Simulation summary

According to rev-vdW-DF2, ZrAu4 (I4/m) has an atomic volume of 18.1 A^3/atom.

According to HSE06, triclinic CaGe2O5 (biaxial ε∥ = +2%, (010) plane) has an atomic volume of 11.8 A^3/atom. As measured, unstrained CaGe2O5 (P-1) has a volume of 11.35 Å³/atom (diffraction).

According to r2SCAN+D3(BJ), CTe2 (P4_2/mnm) (at 0.5 gigapascals) has an atomic volume of 33.9 A^3/atom.

According to EAM (force field), Ta3WAl12 (Immm) (biaxial ε∥ = +2%, (001) plane) has an atomic volume of 17.2 A^3/atom.

At the MACE-MPA-0 (machine-learned potential) level, PbCrF6 (Fm-3m) shows an atomic volume of 20.7 A^3/atom.

According to r2SCAN, Ge5SSe3Te (R3m) (R3m ordered phase, 21% dissimilar pairs) has an atomic volume of 23.9 A^3/atom.

According to PBEsol, SmS2 (P2_1/c) has an atomic volume of 20.3 A^3/atom.

At the SevenNet-l3i5+D3(BJ) (machine-learned potential) level, C12H24N2S2 (P-1) shows an atomic volume of 8.6 A^3/atom.

According to r2SCAN, Pt3Ag2Cu2 (C2/m) has an atomic volume of 14.8 A^3/atom.

At the PBEsol level, Rh3Zn2Sb (P-3m1) shows an atomic volume of 14.4 A^3/atom.

At the LDA level, CF4 (C2/c) shows an atomic volume of 10.2 A^3/atom. Experimentally, it has a volume of 13.32 Å³/atom (diffraction).

According to r2SCAN+SOC, Nb10PdPt (C2/m) has an atomic volume of 17.4 A^3/atom.

At the HSE12s level, Ta7Cr (I4/mmm) shows an atomic volume of 17.3 A^3/atom.

According to r2SCAN+rVV10, MoO3 (Cmcm) has an atomic volume of 12.2 A^3/atom. As measured, MoO3 (Pnma) has a volume of 12.69 Å³/atom (diffraction).

At the r2SCAN+rVV10 level, Ge3SbO4F3 (R3) shows an atomic volume of 15.7 A^3/atom.

According to SOGGA, Mg2MoN3 (C2/c) has an atomic volume of 11.6 A^3/atom.

According to r2SCAN, AgPS (Pnma) (at 1.5 gigapascals) has an atomic volume of 20.2 A^3/atom.

At the r2SCAN level, ZnGaAlS4 (I-4) (at 0.5 gigapascals) shows an atomic volume of 20.7 A^3/atom.

According to revTPSS, VMo3 (Fm-3m) (at 5 gigapascals) has an atomic volume of 14.6 A^3/atom.

According to r2SCAN, LaPd4Al3 (C2/m) has an atomic volume of 17.7 A^3/atom.

According to PET-MAD-S 1.6 (machine-learned potential), Pd5Cu4 (I4/mmm) (biaxial ε∥ = -2%, (100) plane) has an atomic volume of 13.3 A^3/atom.

According to r2SCAN, Na2ThSb2 (P-3m1) has an atomic volume of 31.7 A^3/atom.

At the PET-MAD-S 1.6 (machine-learned potential) level, Mg4Sc6HfZr (I4/mmm) (biaxial ε∥ = +1%, (001) plane) shows an atomic volume of 23.8 A^3/atom.

According to r2SCAN, AgNiIn2 (P3m1) (at 12 gigapascals) has an atomic volume of 17.0 A^3/atom.